## Mo4SeTe7 (P3m1, No. 156)
rev-vdW-DF2 results
remark: doubtful: two programs disagree under rev-vdW-DF2
harmonic average of the effective mass of holes over crystal directions: 1.470 m_0

## C8H8BrNO2 (P2_1, No. 4), [100]–[010] shear strain: +4.5%
HSE06+D3(BJ) results
calculated energy band gap: 3.3 eV

## Na3Mn2BiO6 (C2/m, No. 12), pressure: 15 GPa
hybrid DFT (HSE06) results
calculated energy band gap: 2.3 eV

## MgHgZnTe3 (Imm2, No. 44)
DFT (PBEsol) results
E_f: -0.4 eV atom⁻¹

## MoMnFeZn (F-43m, No. 216)
TM results
magnetic moment per atom: 0.2 μB/atom

## HfGeO4 (C2/m, No. 12)
SevenNet-0+D3(BJ) (machine-learned potential) results
E_f: -2.6 eV atom⁻¹

## bcc Ar
HSE06+D3 results
calculated lowest direct band-gap energy E_dir: 10.18 eV
ΔE vs. FCC: 3.76 meV per atom
expt.: Ar (Fm-3m): band gap = 14.15 eV

## SrAl2ZrO6 (R32, No. 155)
RPA@r²SCAN results
E_f: -3.3 eV atom⁻¹

## Pb2RuTaO6 (P4/mmm)
DFT (PBEsol) results
mean atomic volume: 13 Å^3/atom

## HfZrSi2C4 (P3m1, No. 156)
hybrid DFT (HSE06) results
calculated energy band gap: 1.5 eV

## RhGa2Al6 (P-62m, No. 189)
hybrid DFT (HSE06) results
mean atomic volume: 16 Å^3/atom

## MgMnF6 (P312, No. 149)
MACE-MPA-0 (machine-learned potential) results
lowest Γ-point phonon frequency excluding acoustic modes (imaginary reported as negative): 137.6 cm^-1

## Fe3B (Pnma), +2% biaxial strain in the (010) plane
DFT (PBEsol) results
magnetic moment per atom: 1.4 μB/atom

## C4Cl6 (C2/m, No. 12), pressure: 3 GPa
vdW-DF3-opt1 results
harmonic average of the effective mass of holes over crystal directions: 1.260 m_0

## Kr (P6_3/mmc, No. 194), uniaxially strained by -1% along [1-100]
r²SCAN+D3(BJ) results
E(ε) − E(0): 0.071 meV per atom
uniaxial stress (tension positive): -0.048 GPa

## VFeCoPd (Pmmm)
DFT (r2SCAN) results
remark: doubtful
Poisson's ratio (Voigt–Reuss–Hill average): 0.243
longitudinal sound speed in the polycrystalline material: 5.806 km/s
transverse wave speed cT in a polycrystalline solid: 3.384 km/s
elastic-constant Debye temperature TD: 477.6 K